{"compound": "orthorhombic W2MoSi6", "space_group": "C222", "system": "biaxially strained by +1.2% in the (100) plane", "method": "PET-OMat-S (machine-learned potential)", "remark": "without LO-TO splitting", "top optical phonon [cm-1]": 400}
{"compound": "wurtzite ZnSe", "space_group": "P63mc", "observed": "ZnSe (zinc blende, F-43m): highest zone-centre phonon = 205 cm⁻¹ (powder, 300 K, Raman scattering)", "method": "PBE", "remark": "without LO-TO splitting", "top optical phonon [cm-1]": 202}
{"compound": "CaC2", "space_group": "I4/mmm", "observed": "highest zone-centre phonon = 1860 cm⁻¹ (powder)", "method": "r2SCAN", "remark": "without LO-TO splitting", "top optical phonon [cm-1]": 1912}
{"compound": "D022 TaAl3", "space_group": "I4/mmm", "system": "uniaxially strained by +2% along [110]", "method": "PBEsol", "remark": "without LO-TO splitting", "top optical phonon [cm-1]": 365}
{"compound": "PtAu", "space_group": "P-6m2", "system": "+2.25% biaxial strain in the (0001) plane", "method": "PBEsol", "remark": "without LO-TO splitting", "top optical phonon [cm-1]": 171}
{"compound": "trigonal Mg2ZnO3", "space_group": "P-3m1", "method": "LDA", "remark": "without LO-TO splitting", "top optical phonon [cm-1]": 634}
{"compound": "hexagonal close-packed Zn", "system": "uniaxially strained by +2% along [0001]", "observed": "unstrained Zn (hcp, P63/mmc): highest zone-centre phonon = 4.57 THz, or 152 cm⁻¹ (80 K, Γ3+ mode)", "method": "PBE", "remark": "without LO-TO splitting", "top optical phonon [cm-1]": 120}
{"compound": "rhombohedral ZnSiN2", "space_group": "R3m", "method": "r2SCAN", "remark": "without LO-TO splitting", "top optical phonon [cm-1]": 1025}
{"compound": "cubic NaAgO", "space_group": "F-43m", "system": "biaxially strained by -2% in the (001) plane", "method": "PET-MAD-S 1.6 (machine-learned potential)", "remark": "without LO-TO splitting", "top optical phonon [cm-1]": 264}
{"compound": "orthorhombic MgZnO2", "space_group": "Pmn2_1", "system": "-3% [010] uniaxial strain, lateral dimensions fixed", "method": "PBE", "remark": "without LO-TO splitting", "top optical phonon [cm-1]": 553}
{"compound": "orthorhombic K2ZnO2", "space_group": "Immm", "method": "PBE", "remark": "without LO-TO splitting", "top optical phonon [cm-1]": 481}
{"compound": "Cd3ZnSe4", "space_group": "P-43m", "system": "on the lattice of Cd3ZnS4", "method": "Stillinger-Weber (force field)", "remark": "without LO-TO splitting", "top optical phonon [cm-1]": 330}
{"compound": "zinc-blende HgSe", "space_group": "F-43m", "system": "+1.2% biaxial strain in the (111) plane", "observed": "unstrained HgSe (F-43m): highest zone-centre phonon = 133 cm⁻¹ (90 K, Raman scattering)", "method": "PBE", "remark": "without LO-TO splitting", "top optical phonon [cm-1]": 109}
{"compound": "cubic NaCu2", "space_group": "Fd-3m", "system": "same cell size and shape as NaAg2", "method": "PBEsol", "remark": "without LO-TO splitting", "top optical phonon [cm-1]": 151}
{"compound": "tetragonal CuAlSiSe4", "space_group": "I-4", "method": "PET-OMat-S (machine-learned potential)", "remark": "without LO-TO splitting", "top optical phonon [cm-1]": 401}
{"compound": "chromatite (CaCrO4)", "method": "PBE", "remark": "without LO-TO splitting", "top optical phonon [cm-1]": 913}
{"compound": "Si3Ge5", "space_group": "Pmm2", "system": "+1.5% biaxial strain in the (100) plane", "method": "GFN1-xTB (tight binding)", "remark": "without LO-TO splitting", "top optical phonon [cm-1]": 377}
{"compound": "Cd3AsSb", "space_group": "Cmme", "method": "PET-MAD-S 1.6 (machine-learned potential)", "remark": "without LO-TO splitting", "top optical phonon [cm-1]": 179}
{"compound": "Mg3ZnSe4", "space_group": "P3m1", "method": "PET-OMAD-S (machine-learned potential)", "remark": "without LO-TO splitting", "top optical phonon [cm-1]": 315}
{"compound": "orthorhombic PbZrO3", "space_group": "Amm2", "method": "PBEsol", "remark": "without LO-TO splitting", "top optical phonon [cm-1]": 557}
{"compound": "rhombohedral Sn3SiO8", "space_group": "R-3", "method": "vdW-DF-cx", "remark": "without LO-TO splitting", "top optical phonon [cm-1]": 699}
{"compound": "monoclinic Al3GaO6", "space_group": "Cm", "system": "biaxially strained by -1.5% in the (010) plane", "method": "r2SCAN", "remark": "without LO-TO splitting", "top optical phonon [cm-1]": 852}
{"compound": "ZnTe", "space_group": "P6422", "system": "+0.75% biaxial strain in the (0001) plane", "observed": "unstrained ZnTe (zinc blende, F-43m): highest zone-centre phonon = 177 cm⁻¹ (single crystal, 300 K, off-resonance Raman)", "method": "MACE-MPA-0 (machine-learned potential)", "remark": "without LO-TO splitting", "top optical phonon [cm-1]": 177}
{"compound": "rhombohedral HgCdSeTe", "space_group": "R3m", "method": "MACE-MPA-0 (machine-learned potential)", "remark": "without LO-TO splitting", "top optical phonon [cm-1]": 141}
{"compound": "trigonal Zn2SbBr", "space_group": "P3m1", "system": "same cell size and shape as Zn2AsBr", "method": "PBE+D3(BJ)", "remark": "without LO-TO splitting", "top optical phonon [cm-1]": 262}
{"compound": "rhombohedral InBPAs", "space_group": "R3m", "method": "PBE+D3(BJ)", "remark": "without LO-TO splitting", "top optical phonon [cm-1]": 720}
{"compound": "1T-HfSe2", "system": "biaxially strained by -2% in the (0001) plane", "method": "PET-MAD-S 1.6+D3(BJ) (machine-learned potential)", "remark": "without LO-TO splitting", "top optical phonon [cm-1]": 241}
{"compound": "antifluorite Li2S", "space_group": "Fm-3m", "system": "biaxially strained by +1% in the (001) plane", "observed": "unstrained Li2S (Fm-3m): highest zone-centre phonon = 373 cm⁻¹ (powder, Raman spectroscopy)", "method": "PBEsol", "remark": "without LO-TO splitting", "top optical phonon [cm-1]": 387}
{"compound": "trigonal SnSiGe2", "space_group": "P3m1", "system": "biaxially strained by +3% in the (0001) plane", "method": "LDA", "remark": "without LO-TO splitting", "top optical phonon [cm-1]": 342}
{"compound": "cubic HfOSe", "space_group": "F-43m", "method": "PBE", "remark": "without LO-TO splitting", "top optical phonon [cm-1]": 249}
{"compound": "tetragonal LaSnPd2", "space_group": "P4/mmm", "method": "PET-MAD-S 1.6 (machine-learned potential)", "remark": "without LO-TO splitting", "top optical phonon [cm-1]": 149}
{"compound": "trigonal Sc2GaN3", "space_group": "P-3m1", "system": "biaxially strained by +1% in the (0001) plane", "method": "PBEsol", "remark": "without LO-TO splitting", "top optical phonon [cm-1]": 636}